Simulation summary

We ran PBEsol on hexagonal-diamond germanium [P6<sub>3</sub>/mmc] and found that its unit-cell parameter a is 4.006 Å, its c is 6.607 Å, its ρ is 5.253 g/cm3, its average nearest-neighbor distance is 2.458 Å, its shortest Ge nearest-neighbour distance is 2.458 Å and its maximum first-shell bond length around germanium is 2.473 Å. In experiments on Ge (P63/mmc), a = 3.986, c = 6.577 Å (nanostructure, synchrotron X-ray diffraction). In experiments on Ge (diamond cubic, Fd-3m), the density is 5.36 g/cm³.

We ran SCAN on rutile TiO2 [P42/mnm] and found that its theoretical energy band gap is 2.25 eV. Measurements on it find a band gap of 3.0 eV (rutile, direct).